Computed values

Sr5CoP4 (P-1) by r²SCAN (remark: the magnetic order is undecided) -> magnetic moment 0.08 μB/atom
NiS (Fm-3m), (211) surface by r²SCAN -> work function 5.81 eV
ScWGe2 (Cmmm) by r²SCAN -> formation energy -0.40 eV/atom
GeSi2Te5 (P21/c) by HSE06+D3 -> magnetic moment 0.00 μB/atom
CoFeSc2GaO7 (Pmma) by r2SCAN+U -> shear modulus 70 GPa, Young's modulus 186 GPa
ZnIn2S4 (I-4) by r²SCAN -> density 4.15 g/cm³, energy above competing phases 12 meV/atom, cohesive energy 3.39 eV/atom [experiment: ZnIn2S4 ((III)a layered polytype, R3m): density = 4.38 g/cm³]
face-centered cubic Mg, spin-paired calculation by r²SCAN -> density 1.78 g/cm³, cohesive energy 1.69 eV/atom, states at Fermi level 0.431 per eV per atom [experiment: Mg (P63/mmc): cohesive energy = 150 kJ/mol, or 1.55 eV per atom (heat of atomization); Mg (hcp, P63/mmc): density = 1.738 g/cm³ (293 K)]
MoPdAg2 (P21/m) by r²SCAN -> formation energy 0.10 eV/atom
NbGe3 (P2) by r²SCAN -> formation energy -0.13 eV/atom
Sc3Ir3SiP2 (P-62m) by revTPSS -> magnetic moment 0.00 μB/atom
NbMoMn3P5 (P3m1) by r2SCAN+rVV10 -> computed band gap 0.00 eV
Ni3Cu3Te (C2/m) by r²SCAN (remark: the magnetic order is undecided) -> magnetic moment 0.00 μB/atom
Zn2GaMoO5 (P63/mmc) by r2SCAN+U -> bulk modulus 180 GPa
Cu3Mn2SbO6 (C2/m) by r2SCAN+U -> formation energy -1.42 eV/atom
BiAlSe2F4 (P1) by r2SCAN+rVV10 -> volume 18.5 Å³/atom
monoclinic CuO (C2/c) by r2SCAN+U -> computed band gap 1.03 eV
MgScZrN3 (P3m1) by r²SCAN -> computed band gap 1.29 eV
Ga2Se (P-1) by r2SCAN+rVV10 -> volume 22.7 Å³/atom
Mn2RuP3 (Pnma) by r²SCAN -> computed band gap 0.00 eV
CaTaCu2As3 (C2) by r²SCAN -> volume 21.5 Å³/atom
SrTh2H6 (Immm) by r²SCAN -> formation energy -0.60 eV/atom
antiperovskite Sr3SbN by HSE06 with spin-orbit coupling -> computed band gap 0.88 eV [experiment: optical gap = 1.15 eV (at an unstated temperature, by diffuse reflectance, on a powder)]
CrB-type ScSi (Cmcm) by r²SCAN -> formation energy -0.87 eV/atom
Y3NiO6 (P21/c) by r2SCAN+U -> largest atomic moment 0.99 μB, magnetisation 0.00 T, lead of parallel spins over the best other order -1 meV per magnetic atom